Calculated properties

1. TiZrO4 (I-4m2): MACE-MPA-0+D3(BJ) (machine-learned potential) atomic volume 13.2 Å³ per atom
2. FeNiAl2 (Fm-3m): PET-OMat-S (machine-learned potential) atomic volume 11.8 Å³ per atom
3. ScYN$_2$ (P4/mmm): DFT (PBEsol) atomic volume 12.8 Å³ per atom
4. NiHI (P63/mmc): PET-OMat-S (machine-learned potential) atomic volume 17.8 Å³ per atom
5. MgZnSe$_2$ (P6$_3$mc): SevenNet-l3i5 (machine-learned potential) atomic volume 25.4 Å³ per atom
6. CaCdF$_4$ (R$\bar{3}$m): PET-MAD-S 1.6 (machine-learned potential) atomic volume 13.2 Å³ per atom
7. gamma′-Cu$_3$Al: PET-MAD-S 1.6 (machine-learned potential) atomic volume 12.0 Å³ per atom
8. HfZrRu2Sb2 (R3m): PET-OMAD-S (machine-learned potential) atomic volume 20.4 Å³ per atom
9. Mg$_6$SiGe$_2$ (Immm): PET-OMAD-S (machine-learned potential) atomic volume 21.3 Å³ per atom
10. InAlGaN$_3$ (Cm): PBEsol+D3(BJ) atomic volume 12.3 Å³ per atom
11. AgAlW2O8 (P2/c): DFT (PBEsol) atomic volume 11.4 Å³ per atom
12. NiAs-type ZrTe: DFT (PBEsol) atomic volume 23.2 Å³ per atom [observed: volume 22.75 Å³/atom (diffraction)]
13. InAlNSb (P3m1): DFT (PBEsol) atomic volume 21.4 Å³ per atom
14. Na$_3$AgI$_4$ (P$\bar{4}$3m): RPBE atomic volume 46.4 Å³ per atom
15. CsKNO$_8$I (I$\bar{4}$m2): DFT (PBE) atomic volume 19.8 Å³ per atom
16. MoRuCoPtSi$_8$ (P2/m): DFT (PBE) atomic volume 15.1 Å³ per atom